{"formula": "Cd₃ZnS₄", "sg": "R3m, #160", "xc": "r2SCAN", "lattice parameter a [Å]": 4.059, "c lattice constant [Å]": 40.17, "mass density [g cm⁻³]": 4.615, "mean nearest-neighbour distance [Å]": 2.463}
{"formula": "Sc₂HfO", "sg": "Cmmm, #65", "xc": "r2SCAN", "remark": "doubtful: two programs disagree under PBEsol", "lattice parameter a [Å]": 4.771, "b [Å]": 9.068, "average nearest-neighbor distance at the 2-coordinate Hf site [Å]": 2.385}
{"formula": "Sc4Se3STe2", "sg": "C2", "case": "+1% biaxial strain in the (010) plane", "xc": "r2SCAN", "lattice parameter a [Å]": 6.685, "b [Å]": 12.56, "c lattice constant [Å]": 6.685, "mass density [g cm⁻³]": 4.346, "mean nearest-neighbour distance [Å]": 2.690, "shortest Te–X distance (X in the first shell) [Å]": 2.903}
{"formula": "trilithium tantalate", "sg": "C2/m, #12", "xc": "HSE06", "lattice parameter a [Å]": 9.875, "b [Å]": 3.044, "c lattice constant [Å]": 5.117, "mass density [g cm⁻³]": 5.891, "mean nearest-neighbour distance [Å]": 1.979, "β (conventional cell) [degrees]": 103.1}
{"formula": "InSe₃", "sg": "P1, #1", "xc": "r²SCAN+D3(BJ)", "lattice parameter a [Å]": 4.089, "b [Å]": 6.971, "c lattice constant [Å]": 8.969, "mass density [g cm⁻³]": 5.028, "mean nearest-neighbour distance [Å]": 2.459, "mean interatomic distance between selenium and its 2 nearest neighbouring atoms [Å]": 2.496}
{"formula": "In₄GaP₃As₂", "sg": "R3m, #160", "xc": "r2SCAN", "lattice parameter a [Å]": 4.170, "c lattice constant [Å]": 51.25, "mass density [g cm⁻³]": 4.982, "mean nearest-neighbour distance [Å]": 2.531, "shortest Ga–X distance (X in the first shell) [Å]": 2.448, "distance from gallium to the furthest atom in its first coordination sphere [Å]": 2.502}
{"formula": "PdGeS₄", "sg": "P2/m, #10", "case": "8 GPa", "xc": "r²SCAN+rVV10", "lattice parameter a [Å]": 5.869, "b [Å]": 3.374, "c lattice constant [Å]": 5.493, "mass density [g cm⁻³]": 5.004, "mean nearest-neighbour distance [Å]": 2.348, "shortest Pd–X distance (X in the first shell) [Å]": 2.355}
{"formula": "Pd3Cu2Ge", "sg": "Cmmm", "case": "-2% uniaxial strain along [010]", "xc": "r2SCAN", "lattice parameter a [Å]": 4.045, "b [Å]": 11.57, "c lattice constant [Å]": 3.495, "mass density [g cm⁻³]": 10.53, "mean nearest-neighbour distance [Å]": 2.588, "shortest Ge–X distance (X in the first shell) [Å]": 2.569}
{"formula": "strontium tungsten oxide", "sg": "P2/c, #13", "xc": "PBEsol", "lattice parameter a [Å]": 5.369, "b [Å]": 5.783, "c lattice constant [Å]": 5.332, "mass density [g cm⁻³]": 6.754, "mean nearest-neighbour distance [Å]": 1.932, "β (conventional cell) [degrees]": 94.84, "experiment": "SrWO4 (scheelite, I41/a): density = 6.35 g/cm³ (calculated from X-ray cell)"}
{"formula": "MgMnPt₂", "sg": "Pmmm, #47", "case": "+2.25% uniaxial deformation along [110]", "xc": "r2SCAN", "lattice parameter a [Å]": 3.461, "b [Å]": 4.203, "c lattice constant [Å]": 4.201, "mass density [g cm⁻³]": 12.76, "mean nearest-neighbour distance [Å]": 2.722, "shortest Mg–X distance (X in the first shell) [Å]": 2.722}
{"formula": "kesterite copper zinc tin sulphide", "case": "under biaxial strain of +2.4% in the (001) plane", "xc": "r2SCAN", "lattice parameter a [Å]": 5.544, "c lattice constant [Å]": 10.50, "mass density [g cm⁻³]": 4.523, "mean nearest-neighbour distance [Å]": 2.338, "shortest S–X distance (X in the first shell) [Å]": 2.316, "distance from sulfur to the furthest atom in its first coordination sphere [Å]": 2.449, "experiment": "unstrained Cu2ZnSnS4 (I-4): a = 5.455, c = 10.88 Å (single crystal, X-ray diffraction); unstrained Cu2ZnSnS4 (tetragonal, I-4): density = 4.6 g/cm³"}
{"formula": "arsenious oxide", "sg": "P31c, #159", "case": "10 GPa", "xc": "r2SCAN", "lattice parameter a [Å]": 7.171, "c lattice constant [Å]": 5.360, "mass density [g cm⁻³]": 5.505, "ΔV/V0 [%]": -22.69, "experiment": "As2O3 (amorphous) at ambient pressure: density = 3.7026 g/cm³"}
{"formula": "Ca₃ZnO", "sg": "Pm3̄m, #221", "xc": "r2SCAN", "lattice parameter a [Å]": 4.803, "mass density [g cm⁻³]": 3.021, "mean nearest-neighbour distance [Å]": 2.601}
{"formula": "LaNiCuGa", "sg": "R3m, #160", "xc": "r2SCAN", "lattice parameter a [Å]": 4.219, "c lattice constant [Å]": 14.72, "mass density [g cm⁻³]": 7.265, "mean nearest-neighbour distance [Å]": 2.552, "shortest Ga–X distance (X in the first shell) [Å]": 2.443, "distance from gallium to the furthest atom in its first coordination sphere [Å]": 2.512}
{"formula": "CsBaSrO6I", "sg": "R3", "xc": "PBEsol", "lattice parameter a [Å]": 6.105, "c lattice constant [Å]": 17.18, "mass density [g cm⁻³]": 5.216, "mean nearest-neighbour distance [Å]": 2.128}
{"formula": "SrLaIr", "sg": "P3m1, #156", "xc": "r2SCAN", "lattice parameter a [Å]": 4.247, "c lattice constant [Å]": 6.974, "mass density [g cm⁻³]": 6.383, "mean nearest-neighbour distance [Å]": 2.877}
{"formula": "L12 Fe₃Pt", "case": "under biaxial strain of +3% in the (111) plane", "xc": "r2SCAN", "lattice parameter a [Å]": 3.766, "mass density [g cm⁻³]": 11.32, "mean nearest-neighbour distance [Å]": 2.597, "shortest Fe–X distance (X in the first shell) [Å]": 2.597, "distance from iron to the furthest atom in its first coordination sphere [Å]": 2.727, "εzz (z normal to the (111) plane) [%]": -4.477, "experiment": "unstrained Fe3Pt (L12 cubic, Pm-3m): a = 3.75 Å (300 K)"}
{"formula": "TiSi₂C₃", "sg": "P3m1, #156", "case": "5 GPa", "xc": "r2SCAN", "lattice parameter a [Å]": 3.121, "c lattice constant [Å]": 7.808, "mass density [g cm⁻³]": 3.530, "mean nearest-neighbour distance [Å]": 1.897, "shortest C–X distance (X in the first shell) [Å]": 1.866, "distance from carbon to the furthest atom in its first coordination sphere [Å]": 2.064}
{"formula": "ZnSnP2", "sg": "P-4m2", "xc": "r2SCAN", "lattice parameter a [Å]": 4.002, "c lattice constant [Å]": 5.632, "mass density [g cm⁻³]": 4.529, "mean nearest-neighbour distance [Å]": 2.412, "shortest Sn–X distance (X in the first shell) [Å]": 2.523, "distance from tin to the furthest atom in its first coordination sphere [Å]": 2.523, "experiment": "ZnSnP2 (chalcopyrite, I-42d): density = 4.527 g/cm³ (X-ray)"}
{"formula": "Zn₂GeSiN₄", "sg": "I4̄, #82", "case": "under biaxial strain of -1% in the (001) plane", "xc": "r2SCAN", "lattice parameter a [Å]": 4.455, "c lattice constant [Å]": 8.616, "mass density [g cm⁻³]": 5.583, "mean nearest-neighbour distance [Å]": 1.831, "shortest Zn–X distance (X in the first shell) [Å]": 2.025, "distance from zinc to the furthest atom in its first coordination sphere [Å]": 2.033}
{"formula": "SrAg₂Se₂", "sg": "P3̄m1, #164", "xc": "r2SCAN", "lattice parameter a [Å]": 4.442, "c lattice constant [Å]": 7.274, "mass density [g cm⁻³]": 6.163, "mean nearest-neighbour distance [Å]": 2.817}
{"formula": "zinc-blende InSb", "sg": "F-43m", "case": "+1.5% biaxial strain in the (111) plane", "xc": "r2SCAN", "lattice parameter a [Å]": 6.603, "mass density [g cm⁻³]": 5.460, "mean nearest-neighbour distance [Å]": 2.843, "shortest Sb–X distance (X in the first shell) [Å]": 2.843, "distance from antimony to the furthest atom in its first coordination sphere [Å]": 2.865, "εzz (z normal to the (111) plane) [%]": -0.863, "experiment": "unstrained InSb (F-43m): a = 6.479 Å (298 K), density = 5.76 g/cm³ (single crystal)"}
{"formula": "Cd₂ZnSeTe₂", "sg": "Cmc2₁, #36", "xc": "HSE06", "lattice parameter a [Å]": 13.39, "b [Å]": 7.660, "c lattice constant [Å]": 7.216, "mass density [g cm⁻³]": 5.604, "mean nearest-neighbour distance [Å]": 2.608, "mean interatomic distance between tellurium and its 4 nearest neighbouring atoms [Å]": 2.792}
{"formula": "Hf₂ZrGeO₈", "sg": "I4̄2m, #121", "xc": "HSE06", "lattice parameter a [Å]": 4.989, "c lattice constant [Å]": 10.44, "mass density [g cm⁻³]": 8.293, "mean nearest-neighbour distance [Å]": 1.936}